First-principles data

## KCuF2 [R-3m]
GW (G0W0@HSE06) results
theoretical band gap E$_{g}$: 5.8 eV

## orthorhombic silver sesquioxide (Ag$_{2}$O$_{3}$) [Fdd2], +3% uniaxial strain along [001]
AM05 results
volume: 13 Å³/atom
measured: unstrained Ag2O3 (Fdd2): volume 12.36 Å³/atom (diffraction)